Simulation summary

TaNi4Al5 (P4/mmm) by r²SCAN => computed band gap 0.0 eV
Mo3S3Se2Te (Cm, monoclinic), +1.5% equibiaxial strain in (001) by HSE06+D3(BJ) => computed band gap 1.0 eV
AlBa (Pm-3m, cubic), in the unit cell of BaMg by SCAN => computed band gap 0.0 eV
InGaAl2P4 (P-42m) by SCAN0 => computed band gap 3.1 eV
BiZn4CsAs2 (P4/mmm, tetragonal), P = 0.5 GPa by GGA-PBEsol => computed band gap 0.0 eV
ordered Cd0.4Zn0.6 (P-3m1, trigonal), in the unit cell of Au2Zn3 by r²SCAN => computed band gap 0.0 eV
Rb3CsTeHI (Imm2, orthorhombic), sheared by +3% between the [100] and [010] axes by HSE => computed band gap 2.8 eV
Ag2Pt5Pd (Immm, orthorhombic), +1.6% [001] uniaxial strain, lateral dimensions fixed by r²SCAN => computed band gap 0.0 eV
Ga3AlO4F4 (P-6m2, hexagonal) by HSE => computed band gap 4.7 eV
NiFe7 (Im-3m, cubic) by GGA-PBEsol => computed band gap 0.0 eV
PbIrNb (F-43m, cubic), in the unit cell of NbIrSn by GW (G0W0@PBEsol) => computed band gap 1.0 eV
Cu3TaS2Te2 (Cmm2), +3% uniaxial strain along [010] by HSE => computed band gap 1.9 eV
ordered GaAs0.75Sb0.25 (R3m, rhombohedral) by HSE => computed band gap 0.4 eV; vs observed: GaAs0.75Sb0.25 (alloy, F-43m): band gap 1.08 eV (film, 300 K, photoemission)
Ag3LiNa2C6 (R32, rhombohedral), ε_[11-20] = +2.25%, uniaxial by GGA-PBEsol => computed band gap 1.9 eV
BiKTe2 (R-3m, rhombohedral) by HSE => computed band gap 1.6 eV
SnSe (P21/m) by HSE => computed band gap 0.9 eV; vs observed: SnSe (orthorhombic alpha-SnSe, Pnma): band gap 0.96 eV (single crystal, 300 K)